Computed values

GGA-PBEsol predicts that Heusler HfPd₂Al [Fm3̄m, no. 225] has an average volume per atom of 16 Å³/atom.
PBE0 gives Sc₂AlN₃ [I4/mmm, no. 139] (+4.5% [001] uniaxial strain, lateral dimensions fixed) a computed band-gap energy of 2.2 eV.
GGA-PBEsol gives half-Heusler ScNiSb a Hill shear modulus of 72.63 GPa, a Young's modulus (Voigt–Reuss–Hill average) of 179.9 GPa, a c11 of 217.0 GPa, a c12 of 63.67 GPa and a c44 of 70.05 GPa.
GGA-PBEsol gives ilmenite-type magnesium metagermanate [R3̄, no. 148] a ΔEf of -2.3 eV per atom. Experimentally, MgGeO3 (phase not stated) has a formation enthalpy of -1208.3 kJ/mol (298 K).
LDA (VWN) gives cuprite copper(I) oxide (-1.5% equibiaxial strain in (001), other strain components zero) a conduction-band effective mass of 0.96 m0. When unstrained Cu2O (cuprite, Pn-3m) is measured, the electron mass is 0.99 m_e (polaron mass, before polaron correction).
PET-OMAD-S (machine-learned potential) gives lead metaniobate [P3̄1m, no. 162] a c44 of 34.94 GPa, a Poisson's ratio (Hill) of 0.319, a vL (polycrystal) of 4.790 km s⁻¹, a polycrystalline shear wave velocity of 2.471 km s⁻¹ and a θD from elastic constants of 339.5 K. Experiment gives PbNb2O6 (Amm2) a longitudinal speed of sound of 3300 m/s, or 3.3 km/s (poled piezoelectric ceramic).
PBEsol+D3(BJ) predicts that distrontium silicide [Pnma, no. 62] has a computed band-gap energy of 0.3 eV.
GGA-PBEsol gives titanium diselenide [I4₁/amd, no. 141] (remark: doubtful) a DOS within ~0.2 eV of EF of 0.439 states/eV per atom.
GGA-PBEsol gives L12 lanthanum tristannide [Pm3̄m, no. 221] a Hill shear modulus of 32.80 GPa, a Young's modulus (Voigt–Reuss–Hill average) of 83.99 GPa, a c11 of 93.90 GPa, a c12 of 48.57 GPa, a c44 of 42.03 GPa and a Poisson's ratio (Hill) of 0.280. Measurements on it find a Young's modulus of 64 GPa (nanoindentation), a C11 of 70.5 GPa (295 K, inelastic neutron scattering), a C12 of 42 GPa (295 K, inelastic neutron scattering) and a C44 of 33.5 GPa (295 K, inelastic neutron scattering).
GGA-PBEsol predicts that zinc-blende silicon carbide (-1.2% uniaxial strain parallel to [110]) (remark: without LO-TO splitting) has a maximum zone-center phonon frequency (no LO-TO splitting) of 800 cm-1. Experiment gives unstrained SiC (3C (zinc blende), F-43m) a highest zone-centre phonon of 797.5 cm⁻¹ (292 K, FTIR reflectance).
GGA-PBEsol gives Ga2AlP3 [I-4m2] a ΔEf of -0.5 eV per atom.
PET-OMAD-S (machine-learned potential) gives WGe2Ru [Fm-3m] (remark: without LO-TO splitting) a maximum zone-center phonon frequency (no LO-TO splitting) of 208 cm-1.
r²SCAN gives Cu3Au-type HfIr₃ (+1.2% (001) biaxial strain) a basal-plane ρλ of 8.754 10⁻¹⁶ Ω m², a (ρλ)_c of 7.728 10⁻¹⁶ Ω m², an energy difference ΔE with respect to the unstrained lattice of 6.217 meV/atom and a mean in-plane normal stress in the tension-positive convention of 5.165 GPa.
LDA predicts that Heusler TiPd₂Al [Fm3̄m, no. 225] has a DOS within ~0.2 eV of EF of 0.842 states/eV per atom and a Fermi-surface average of vF of 3.003 10⁵ m/s.
HSE06@PBE gives InAlP₂ [P4̄m2, no. 115] a computed minimum direct band gap of 2.138 eV. In the lab, In0.5Al0.5P (zincblende random alloy, F-43m) shows a smallest direct gap of 2.6 eV (film, low-temperature optical absorption).
Stillinger-Weber (force field) gives zinc-blende CdTe [F-43m] (+3% biaxial strain in the (001) plane) an average volume per atom of 36 Å³/atom. In experiments on unstrained CdTe (F-43m), the volume is 34.01 Å³/atom (diffraction).